DFT results

Within r²SCAN+D3(BJ), tetragonal BiRbFr2H2F4 in I4/mmm is found to have a lowest Γ-point phonon frequency excluding acoustic modes (imaginary reported as negative) of -120.9 1/cm, a mean electronic dielectric constant ε∞ of 2.898, a zero-frequency electronic refractive index (directional average) of 1.702 and an optical anisotropy Δn (ne − no) of 0.216.
cubic Al4YSr in F-43m was studied in LDA, where its DOS near EF (about ±0.2 eV) equals 0.565 states/eV per atom, its Voigt–Reuss–Hill shear modulus equals 51.44 GPa, its Young's modulus (Voigt–Reuss–Hill average) equals 124.2 GPa, its C11 equals 142.1 GPa, its C12 equals 34.93 GPa and its C44 equals 50.07 GPa.
Within HSEsol, rhombohedral YC6 in R-3m is found to have a calculated band gap of 0.0 eV.
tetragonal PbSbO2Br in I4mm was studied in r²SCAN, where its lowest Γ-point phonon frequency excluding acoustic modes (imaginary reported as negative) equals 74.46 1/cm, its directionally averaged lattice thermal conductivity κL at 300 K equals 2.230 W m⁻¹ K⁻¹, its κ_lat ⊥ c at 300 K equals 3.027 W m⁻¹ K⁻¹, its c-axis lattice thermal conductivity at 300 K equals 0.635 W m⁻¹ K⁻¹ and its lattice thermal conductivity (κxx + κyy + κzz)/3 at 300 K with one isotope per element equals 2.234 W m⁻¹ K⁻¹.
triclinic AgSeO4 in P-1 was studied in MACE-MPA-0 (machine-learned potential), where its volume per atom equals 17 Å³/atom.
SnGeSi4 in P3m1 was studied in r²SCAN, where its lowest Γ-point phonon frequency excluding acoustic modes (imaginary reported as negative) equals 42.42 1/cm.
orthorhombic NbHfCo4Si4 in Cmmm was studied in optB86b-vdW, where its DOS near EF (about ±0.2 eV) equals 0.484 states/eV per atom.
When SrI2 (Pbca) is measured, the volume is 41.45 Å³/atom (diffraction). Within AM05, SrI2 in P-62m is found to have a volume per atom of 37 Å³/atom.
MgIn4GaO8 in R3m was studied in MACE-MPA-0 (machine-learned potential), where its polycrystalline shear wave velocity equals 2.948 km s⁻¹ and its Debye temperature from elastic constants equals 415.1 K.
Within HSE, cubic BiRhSe in P213 is found to have a volume per atom of 21 Å³/atom.
TaSi2C3 in I-4m2 was studied in GGA-PBEsol (remark: without LO-TO splitting), where its maximum zone-center phonon frequency (no LO-TO splitting) equals 789 1/cm.
Ta6Ag3Au in Amm2 was studied in r²SCAN, where its volume per atom equals 18 Å³/atom.
rhombohedral ordered Cd0.5Hg0.5S in R3m (under an applied pressure of 6 GPa) was studied in HSE, where its volumetric change equals -7.998 %.
Within r²SCAN, monoclinic Cd2Li2Rb2Se3S in C2 is found to have a total (electronic + ionic) dielectric constant of 10.
Within GGA-PBEsol, rhombohedral RePbF6 in R-3 is found to have a lattice parameter a of 5.725 Å, a lattice constant c of 15.38 Å, a volumetric mass density of 5.790 g/cm3 and an average nearest-neighbour interatomic distance of 2.019 Å.
Within GGA-PBEsol, orthorhombic Nb2HfC2 in Immm is found to have a DOS near EF (about ±0.2 eV) of 0.306 states/eV per atom, a Voigt–Reuss–Hill shear modulus of 137.9 GPa, a Young's modulus (Voigt–Reuss–Hill average) of 341.4 GPa, an orientationally averaged unscreened plasma frequency of 4.065 eV, an orientationally averaged ρλ figure of merit of 17.18 10⁻¹⁶ Ω m² and a polycrystalline Poisson's ratio ν (Hill average) of 0.238.
trigonal Hg6S5Se in P31m was studied in GGA-PBEsol, where its bulk modulus B0 equals 58 GPa.
Measurements on KNbO3 (Amm2) find a density of 4.59 g/cm³ (298 K). Within r²SCAN, KNbO3 in R-3 is found to have a lattice parameter a of 5.456 Å, a lattice constant c of 17.69 Å, a volumetric mass density of 3.932 g/cm3, an average nearest-neighbour interatomic distance of 2.056 Å and an average distance d_avg from Nb to the 6 nearest atoms of 2.009 Å.
Within r²SCAN, LaHgO6I in P312 (remark: without LO-TO splitting) is found to have a maximum zone-center phonon frequency (no LO-TO splitting) of 709 1/cm.
Within r²SCAN, tetragonal AlMn2Si in I4mm is found to have a DOS near EF (about ±0.2 eV) of 0.546 states/eV per atom and an avg. Fermi velocity vF of 2.200 10⁵ m/s.
Within PET-MAD-S 1.6 (machine-learned potential), trigonal Al2Pd2MgBa in P-3m1 is found to have a bulk modulus B0 of 59 GPa.
monoclinic ZnZrHfN in C2/m was studied in HSE, where its calculated band gap equals 0.0 eV.
Within CHGNet 0.3.0 (machine-learned potential), Cs2NaRhF6 in Fm-3m (+3% biaxial strain in the (001) plane) is found to have a volume per atom of 18 Å³/atom.
cubic NbCr in Pm-3m (lattice fixed to that of TiNb) was studied in LDA, where its calculated band gap equals 0.0 eV.